When MgGePb2N4 (space group Aem2) is calculated with DFT (r2SCAN), the near-Fermi-level density of states (DOS, window half-width ≈ 0.4 eV) is 0.246 states/eV per atom.
When the lanthanum ruthenium aluminum oxide La3RuAl2O9 (space group P4/mmm) is calculated with DFT (PBE), the theoretical density is 6.813 g/cm3, the mean nearest-neighbour distance is 2.076 Å, the unit cell dimension a is 3.880 Å, the lattice constant c is 11.59 Å and the average of the 6 shortest interatomic distances from the Ru site is 1.974 Å.
When the strontium lead titanium oxide SrPbTi2O6 (space group Imm2) (ε_[001] = -1.5%, uniaxial) is calculated with PBE+U (remark: doubtful), the hole effective mass (harmonic mean over directions) is 1.388 m₀.
We ran DFT (PBEsol) on ZrCo2 intermetallic (space group Fd-3m) and found that its near-Fermi-level density of states (DOS, window half-width ≈ 0.2 eV) is 1.243 states/eV per atom.
We ran Tersoff (force field) on β-SiC and found that its mean atomic volume is 9.8 A^3/atom. As measured, SiC (F-43m) has a volume of 10.35 Å³/atom (diffraction).
We ran DFT (r2SCAN) on the potassium chromium platinum fluoride K4CrPtF12 (space group R-3m) (+1.5% (0001) biaxial strain, out-of-plane dimension fixed) and found that its total magnetic moment per atom is 0.11 μB/atom.
When face-centered cubic Co is calculated with DFT (PBEsol), the near-Fermi-level density of states (DOS, window half-width ≈ 0.2 eV) is 1.119 states/eV per atom, the ⟨v_F⟩ is 3.872 10⁵ m/s, the DOS spin polarization near E_F is -73.21 % and the max. atomic spin moment m_s is 1.731 Bohr magnetons. Measurements on Co (cubic close-packed (fcc), nanocrystalline, Fm-3m) find an ordered moment of 1.8 μB (film, 21.6 nm, for Co, 300 K, SQUID magnetometry).
When the scandium aluminum oxide ScAlO3 (space group R3c) is calculated with DFT (PBE) (remark: doubtful), the electron effective mass is 2.84 m₀.
When ordered Mg0.4Cd0.6S0.8Te0.2 (space group I-4m2) is calculated with DFT (PBEsol), the mean atomic volume is 25.5 A^3/atom.
We ran SevenNet-l3i5+D3(BJ) (machine-learned potential) on ordered In0.5Al1.5O3 (space group R3) and found that its lowest Γ-point phonon frequency excluding acoustic modes (imaginary reported as negative) is 181.4 cm⁻¹.
When the yttrium scandium indium nitride YScIn2N4 (space group R-3m) (-4.5% axial strain along [11-20] at fixed cross-section) is calculated with DFT (PBEsol), the static dielectric constant is 37.0.
When the tungsten iridium oxide WIrO4 (space group Cmmm) (ε_[010] = -0.8%, uniaxial) is calculated with revTPSS, the theoretical energy band gap is 0.00 eV.